MACE-MPA-0+D3(BJ) (machine-learned potential) gives Na$_{2}$SeO$_{4}$ (space group Fddd) a volume per atom of 14 Å^3/atom. In the lab, it shows a volume of 13.94 Å³/atom (diffraction).